Al3CuS3Te2 (P-62m, hexagonal) by PET-OMAD-S (machine-learned potential) -> softest optical mode frequency at q = 0 (negative if unstable) -53.29 cm⁻¹
HfZr4CN4 (R3m, rhombohedral) by vdW-DF2 -> theoretical electronic band gap 0.0 eV
In2GaAlN4 (R3m, rhombohedral) by SevenNet-0+D3(BJ) (machine-learned potential) -> E_f -0.5 eV/atom
WTaSb2 (P-6m2, hexagonal) by DFT (PBEsol) -> theoretical electronic band gap 0.0 eV
rutile-type ferrous fluoride by DFT (PBE) (remark: without LO-TO splitting) -> top zone-centre optical mode 460 cm⁻¹; vs experiment: highest zone-centre phonon = 496 cm⁻¹ (polarized Raman scattering at room temperature)
W3MoSSe7 (P3m1, trigonal) by PBE0@PBE -> theoretical minimum direct band gap 2.395 eV
CdZn3S4 (P3m1, trigonal) by PBEsol0 -> theoretical minimum direct band gap 3.188 eV; vs experiment: Cd0.25Zn0.75S (alloy, P63mc): band gap = 3.2 eV (film, optical absorption)
GeSi3O8 (C2, monoclinic) by DFT (PBEsol) -> density ρ 2.711 g cm⁻³, average nearest-neighbour interatomic distance 1.644 Å, lattice parameter a 7.080 Å, unit-cell parameter b 7.071 Å, unit-cell parameter c 6.971 Å, angle β between the conventional lattice vectors a and c 90.28 deg
In7GaP6As2 (Pm) by SCAN -> theoretical minimum direct band gap 0.881 eV
indium niobate (InNbO4) (Cmmm, orthorhombic) by HSE06 hybrid DFT -> theoretical electronic band gap 3.5 eV
B2NP (Ima2, orthorhombic) by GFN1-xTB (tight binding) -> harmonic average of the effective mass of holes over crystal directions 0.383 m_0, polycrystalline shear modulus in the Voigt-Reuss-Hill approximation 170.9 GPa, modulus of elasticity (Hill average) 414.7 GPa, highest Gamma-point phonon wavenumber of the calculated cell 947.6 cm⁻¹, ΔE relative to the R3m configuration -30.82 meV/atom
Hg5Al3 (C2, monoclinic) by DFT-LDA -> average nearest-neighbor distance at the 12-coordinate Hg site 3.170 Å
ZrTi4N5 (R-3m, rhombohedral), -1% uniaxial strain along [0001] by DFT (PBEsol) -> mean atomic volume 10 Å^3/atom
ScBiFe2O6 (R3, rhombohedral) by PW91 (remark: doubtful: it includes the strain energy of another functional's geometry) -> E_f -1.7 eV/atom
bismuth (Bi) (Im-3m, cubic) by DFT (PBE) -> theoretical electronic band gap 0.0 eV; vs experiment: Bi (phase not stated): band gap = 0.8 eV (monolayer, planar honeycomb bonded to SiC(0001), topologically nontrivial gap)
Mg3Al4 (C2/m) by PET-MAD-S 1.6 (machine-learned potential) -> polycrystalline shear modulus in the Voigt-Reuss-Hill approximation 26.94 GPa, modulus of elasticity (Hill average) 69.57 GPa